First-principles data

La2Ti2O7 (space group Cmc21), +1% biaxial strain in the (001) plane by DFT-r2SCAN → longest distance from Ti to its first shell of neighbours 2.221 Å
Sc₂YLaO₆ (space group P4/mmm, no. 123) by WC (remark: doubtful: it includes the strain energy of another functional's geometry) → energy of formation -3.51 eV per atom
Ga₅CoTb (space group P4/mmm, no. 123) by DFT-PBE → calculated band gap 0.00 eV
ordered Ba₀.₅Sr₀.₅Si₂ (space group I-4m2, no. 119), +0.75% biaxial strain in the (001) plane by DFT-PBEsol → lattice constant a 4.531 Å, lattice constant c 13.88 Å, density 3.930 g/cm³, mean distance to the nearest neighbour 2.636 Å, shortest distance from Si to its first shell of neighbours 2.311 Å, longest distance from Si to its first shell of neighbours 2.532 Å
CsPbBr2I (space group P4/mmm), +1.6% biaxial strain in the (100) plane by PET-OMat-S (machine-learned potential) → energy relative to the unstrained cell 2.989 meV/atom, mean in-plane stress, positive in tension 0.622 GPa
Ni5S8 (space group C2/m) by DFT-PBE → lattice constant a 10.12 Å, lattice constant b 6.780 Å, lattice constant c 7.669 Å, density 4.521 g/cm³, mean distance to the nearest neighbour 2.266 Å, β of the conventional cell 129.9 °
HgNiC2O6 (space group R-3) by DFT-r2SCAN → net moment 0.20 μB per atom
ordered BiSbS₁.₅Se₁.₅ (space group R3m, no. 160), at 1 GPa by optB88-vdW → calculated smallest direct gap 0.258 eV
HgCl (space group Fm-3m) by rev-vdW-DF2 → volume 26.1 Å³ per atom [measured: HgCl (I4/mmm): volume = 27.35 Å³/atom (diffraction)]
Ge₂ZrSiO₆ (space group Pmm2, no. 25) by PET-OMat-S (machine-learned potential) → volume 12.8 Å³ per atom
ordered Sc₀.₈Al₀.₂N (space group I4/mmm, no. 139), -2% uniaxial strain along [100] by DFT-PBE → lattice constant c 22.20 Å, density 4.240 g/cm³, mean distance to the nearest neighbour 2.149 Å, shortest distance from Al to its first shell of neighbours 2.092 Å, longest distance from Al to its first shell of neighbours 2.210 Å, mean transverse strain 0.365 %
CuAuCo (space group P3m1, no. 156), at 2.5 GPa by rSCAN → net moment 0.00 μB per atom
ordered In₀.₇₅Ga₀.₂₅N (space group Pm, no. 6), +3% uniaxial strain along [010] by MACE-MPA-0 (machine-learned potential) → energy relative to the unstrained cell 6.199 meV/atom, uniaxial stress, positive in tension 4.394 GPa
SnSiGe2 (space group Pmm2), at 3 GPa by GFN1-xTB (tight binding) (remark: without LO-TO splitting) → top optical phonon 361 cm⁻¹
Ga₅InN₆ (space group P31m, no. 157), +1% biaxial strain in the (10-10) plane by RPBE → calculated smallest direct gap 1.440 eV
CuPtNi (space group P3m1, no. 156) by DFT-PBE → net moment 0.21 μB per atom
BiSnMn₆ (space group P-6m2, no. 187) by DFT-PBE → energy of formation 0.26 eV per atom
Sn2SSe3 (space group P-3m1) by PBE+D3 → mean electron mass 0.32 electron masses
MoNbN₂ (space group P-3m1, no. 164) by TPSS → density of states within about 0.2 eV of the Fermi level 0.457 states/eV per atom
ordered Ga₀.₆₂₅Al₀.₃₇₅S (space group P3m1, no. 156) by PET-OMat-S+D3(BJ) (machine-learned potential) → shear modulus (Hill average) 21.97 GPa, Young's modulus (Hill average) 54.62 GPa, elastic constant C11 108.2 GPa, elastic constant C12 31.82 GPa, elastic constant C13 10.98 GPa, elastic constant C33 39.90 GPa
MnPtAs (space group F-43m) by DFT-PBE → density of states within about 0.2 eV of the Fermi level 0.284 states/eV per atom, mean Fermi velocity 6.237 10⁵ m/s, spin polarisation near the Fermi level 75.33 %, shear modulus (Hill average) 17.93 GPa, Young's modulus (Hill average) 51.26 GPa, elastic constant C11 134.8 GPa
GdYO₃ (space group P3m1, no. 156), +2% uniaxial strain along [1-100] by DFT-PBE → largest spin moment on one atom 6.879 μB
CoNiC2 (space group P4/mmm) by DFT-PBEsol → density of states within about 0.2 eV of the Fermi level 0.689 states/eV per atom, mean Fermi velocity 4.084 10⁵ m/s, spin polarisation near the Fermi level -23.66 %, largest spin moment on one atom 0.739 μB
ordered AlTa₀.₅Nb₀.₅Se₄ (space group C2/m, no. 12) by SevenNet-0 (machine-learned potential) → shear modulus (Hill average) 25.37 GPa, Young's modulus (Hill average) 64.22 GPa